When 2H-CuGaO2 (space group P63/mmc) is calculated with PBE, the V/N is 11.4 Å³/atom. In the lab, CuGaO2 (R-3m) shows a volume of 11.32 Å³/atom (diffraction).

We ran PBE on fcc Pt and found that its V/N is 15.6 Å³/atom. Experiment gives it a volume of 15.09 Å³/atom (diffraction).

When MgLu$_2$O$_4$ (space group I4/mmm) is calculated with PBEsol, the V/N is 11.4 Å³/atom.

When Li$_8$MnO$_6$ (space group R$\bar{3}$) (external pressure of 2.5 GPa) is calculated with PBEsol, the V/N is 7.8 Å³/atom.

When MgY4P4O (space group P-43m) is calculated with MACE-MPA-0 (machine-learned potential), the V/N is 21.7 Å³/atom.

When alpha-Al$_2$O$_3$ (external pressure of 12 GPa) is calculated with rigid-ion Morse (force field), the V/N is 8.0 Å³/atom. When Al2O3 (R-3c) at ambient pressure is measured, the volume is 8.49 Å³/atom (298 K, diffraction).

When HfV3O8 (space group P-4m2) is calculated with MACE-MPA-0 (machine-learned potential), the V/N is 9.9 Å³/atom.

We ran PET-OMat-S (machine-learned potential) on Cd$_7$ZnSe$_8$ (space group P3m1) and found that its V/N is 29.1 Å³/atom.